{"formula": "TaWMo2Se8", "sg": "P3m1", "case": "-2% biaxial strain in the (0001) plane", "xc": "optB88-vdW", "density of states within about 0.4 eV of the Fermi energy [states/eV per atom]": 0.218}
{"formula": "GaAlAs2", "sg": "P3m1", "case": "(0001) plane strained biaxially by +0.75%", "xc": "GFN1-xTB (tight binding)", "volume [A^3/atom]": 23.1}
{"formula": "IrCo6", "sg": "Cmcm", "xc": "PBEsol", "volume [A^3/atom]": 11.7}
{"formula": "In7P5As2", "sg": "R3m", "case": "(0001) plane strained biaxially by +1%", "xc": "GFN1-xTB (tight binding)", "E_strain [meV atom⁻¹]": 1.783, "mean in-plane stress σ∥ (positive = tensile) [GPa]": 1.052}
{"formula": "alpha-silicon nitride", "case": "-2.4% equibiaxial strain in (10-10), other strain components zero", "xc": "HSE06@PBE", "computed band gap Eg [eV]": 5.99, "experimental value": "unstrained Si3N4 (P31c): optical gap = 5.6 eV (powder, diffuse reflectance edge)"}
{"formula": "B1 aluminum nitride", "case": "uniaxial strain ∥ [111]: +1%", "xc": "PBEsol", "volume [A^3/atom]": 8.4, "experimental value": "unstrained AlN (P63mc): volume = 10.43 Å³/atom (diffraction)"}
{"formula": "Ga3AlP3As", "sg": "Cm", "case": "+1.5% uniaxial strain along [010]", "xc": "HSE06@PBE", "computed minimum direct band gap [eV]": 2.228}
{"formula": "MnNi2Cu", "sg": "Cmmm", "xc": "LDA", "maximum distance from Mn to its first-shell neighbors [Å]": 2.489}
{"formula": "Sr2InPO6", "sg": "P4/mmm", "xc": "AM05", "remark": "doubtful: it includes the strain energy of another functional's geometry", "enthalpy of formation [eV per atom]": -2.14}
{"formula": "InTeI", "case": "sheet, +0.75% uniaxial strain along a shortest lattice vector", "xc": "PBE", "valence band maximum below the vacuum level [eV]": 6.19}
{"formula": "CsLiMoS4", "sg": "F-43m", "xc": "PBEsol", "effective mass of electrons [mₑ]": 3.18}
{"formula": "AuIn2", "sg": "Fm-3m", "xc": "LAK", "enthalpy of formation [eV per atom]": -0.29, "experimental value": "formation enthalpy = -18 kcal/mol (298.15 K)"}
{"formula": "Ca3Mn2O6", "sg": "R-3c", "xc": "PBE+U", "computed band gap on the k-point mesh, which may exceed the true gap (0 if below 0.1 eV) [eV]": 1.57}
{"formula": "GaSe", "case": "sheet, +1.5% uniaxial strain along a shortest lattice vector, other dimensions held", "xc": "LDA", "lowest ω_opt(Γ) (< 0 if imaginary) [cm-1]": 54.02}
{"formula": "dicobalt boride", "sg": "I4/mcm", "case": "(001) plane strained biaxially by +3%", "xc": "LDA (VWN)", "density of states within about 0.2 eV of the Fermi energy [states/eV per atom]": 1.251, "spin polarisation in the vicinity of the Fermi level [%]": -47.59, "largest single-site spin moment (m_max) [μB]": 0.819, "experimental value": "unstrained Co2B (I4/mcm): ordered moment = 0.81 μB (single crystal, for Co, magnetometry)"}
{"formula": "BeHgZn2Te4", "sg": "C2", "case": "+2.4% biaxial strain in the (001) plane, other dimensions held", "xc": "HSE06@PBE", "computed band gap Eg [eV]": 1.54}